| Formula | Space group | Case | Theory | Remark | Volume per atom [Å3/atom] | expt. |
|---|---|---|---|---|---|---|
| NbWAl10 | R-3 | -1% uniaxial strain along [0001] | DFT-PBEsol | - | 15.5 | - |
| barium ferroniobate | P4/mmm, no. 123 | under biaxial strain of +1.5% in the (001) plane | DFT-PBE | not the ground state | 14.0 | - |
| Na3Ag2Cl5 | C2/m, no. 12 | - | AM05 | - | 22.0 | - |
| WAlN2 | P3m1 | +1.2% biaxial strain in the (0001) plane | PET-OMAD-S (machine-learned potential) | - | 11.3 | - |
| A7 elemental antimony | - | - | PBEsol+D3(BJ) | - | 28.0 | volume 30.21 Å³/atom (299 K, diffraction) |
| Co3NiSi4 | R3, no. 146 | - | CHGNet 0.3.0 (machine-learned potential) | - | 11.0 | - |
| Mn2OS | P-6m2, no. 187 | at 10 GPa | LAK | doubtful | 13.8 | - |
| PtNiGeSi | P21, no. 4 | -1.5% [100] uniaxial strain | DFT-PBE | - | 14.4 | - |